tetragonal MgTaRh₂ [#123], on the lattice of MgWRh2 | HSE06 | computed bandgap: 0.00 eV
rhombohedral MgVI₄ [#166], +3.6% uniaxial strain along [11-20] | LDA (VWN) | computed bandgap: 0.80 eV
rhombohedral VCr₃S₆ [#148] | HISS (remark: not the ground state) | computed bandgap: 1.96 eV
rhombohedral CaSc₂ZrO₆ [#148] | HSE06 | computed bandgap: 6.14 eV
orthorhombic CaMg₂Se₃ [#71], on the lattice of CaMg2S3 | HSEsol | computed bandgap: 3.11 eV
tetragonal Ga₂AlBP₄ [#111] | HSE06 | computed bandgap: 1.77 eV
tetragonal Mo₄N₃ [#139] | GAM | computed bandgap: 0.00 eV
face-centered cubic gold | r2SCAN-L | computed bandgap: 0.00 eV [experimental value: band gap 0 eV (a metal, no gap)]
CuAgB2S4 [I-4] | TASK | computed bandgap: 2.56 eV
MgP4 [P21/c], at 10 GPa | HSE06 | computed bandgap: 0.80 eV
tetragonal Sr₂SbH [#129] | HSE12 | computed bandgap: 1.64 eV
orthorhombic HgZnS₂ [#33] | DD-RSH-CAM | computed bandgap: 2.16 eV
monoclinic ZnPbAsSb [#9], on the lattice of ZnSnAsSb | HSEsol+SOC | computed bandgap: 0.00 eV
triclinic Au₂Tl₂I₃Br₅ [#1], +3% biaxial strain in the (001) plane | HSE06 | computed bandgap: 1.14 eV
tetragonal Cu₄TiTe₄ [#121] | HSE06 | computed bandgap: 1.57 eV
orthorhombic TlLiCu₂Br₄ [#23] | PBEsol | computed bandgap: 2.24 eV